Simulation summary

When GeS (R3m) (-0.75% biaxial strain in the (0001) plane) is calculated with AM05, the volume is 19.7 Å³/atom. When unstrained GeS (Pnma) is measured, the volume is 20.48 Å³/atom (diffraction).
We ran r²SCAN on Al4PN3 (P-43m) and found that its volume is 12.6 Å³/atom.
When GaAlNP (P3m1) (under uniaxial strain of -1.2% in the [11-20] direction) is calculated with LDA, the volume is 15.0 Å³/atom.
We ran AM05 on CaB6 (Pm-3m) and found that its volume is 10.0 Å³/atom. As measured, CaB6 (Pm-3m) has a volume of 10.21 Å³/atom (diffraction).
When Mg2Hg3Zn3S8 (P3m1) (under biaxial strain of +2% in the (0001) plane) is calculated with MACE-MPA-0 (machine-learned potential), the volume is 24.0 Å³/atom.
We ran EAM (force field) on Al2Cu (P-3m1) (+0.5% uniaxial strain along [1-100]) (remark: doubtful: it relaxed to a cell whose proportions differ from the given one's by over 8%) and found that its volume is 13.8 Å³/atom. In experiments on unstrained Al2Cu (I4/mcm), the volume is 14.96 Å³/atom (diffraction).
When rock-salt TaC (Fm-3m) is calculated with PBE, the volume is 11.2 Å³/atom. In experiments on it, the volume is 11.04 Å³/atom (diffraction).
We ran PBE on BaSrZrSnO6 (F-43m) and found that its volume is 14.7 Å³/atom.
We ran PBEsol on Au2O3I (R-3m) (at 4 GPa) and found that its volume is 16.1 Å³/atom.
When BaSrHf2O6 (P4/mmm) (-1% uniaxial strain along [001]) is calculated with PBE, the volume is 14.4 Å³/atom.
When Co2Ni2Cu (R-3m) (-3% biaxial strain in the (0001) plane) is calculated with PET-OMat-S (machine-learned potential), the volume is 10.5 Å³/atom.
We ran PBE on IrNi5Cu2Al8 (Cmmm) and found that its volume is 12.6 Å³/atom.
We ran PBE on MoSiC2 (P3m1) (-0.75% biaxial strain in the (0001) plane) and found that its volume is 11.5 Å³/atom.
We ran PET-OMAD-S (machine-learned potential) on CaF2-type NiSi2 (under biaxial strain of -1.6% in the (110) plane) and found that its volume is 12.9 Å³/atom. Experimentally, unstrained NiSi2 (Fm-3m) has a volume of 13.17 Å³/atom (diffraction).
We ran r²SCAN on NiAs-type BaO (P63/mmc) (+0.5% biaxial strain in the (0001) plane) and found that its volume is 20.7 Å³/atom.
We ran MACE-MPA-0 (machine-learned potential) on HfZr3O8 (C222) (-1.5% biaxial strain in the (100) plane) and found that its volume is 14.6 Å³/atom.
When W2MoReS8 (P-6m2) is calculated with PBE+D3(BJ), the volume is 17.2 Å³/atom.
We ran PBE on GaAlNAs (R3m) (under uniaxial strain of -0.5% in the [0001] direction) and found that its volume is 16.5 Å³/atom.
When rutile NiF2 (P4_2/mnm) (under biaxial strain of +1.6% in the (001) plane) is calculated with PBEsol, the volume is 11.1 Å³/atom. In experiments on unstrained NiF2 (P42/mnm), the volume is 11.11 Å³/atom (diffraction).
When IrMn (P4/mmm) (under biaxial strain of -1.2% in the (001) plane) is calculated with SevenNet-l3i5 (machine-learned potential), the volume is 12.8 Å³/atom. In the lab, unstrained IrMn (P4/mmm) shows a volume of 13.53 Å³/atom (diffraction).
We ran PBEsol on FeNiP2Br2 (Pm) and found that its volume is 16.7 Å³/atom.
We ran MACE-MPA-0 (machine-learned potential) on Mg6Sb3As (R-3m) and found that its volume is 28.4 Å³/atom.
We ran PBE+D3(BJ) on Ga3Se2S (Cm) and found that its volume is 23.5 Å³/atom.
When In5PAs4 (I-4m2) (under uniaxial strain of -1.5% in the [110] direction) is calculated with PET-OMat-S (machine-learned potential), the volume is 28.9 Å³/atom.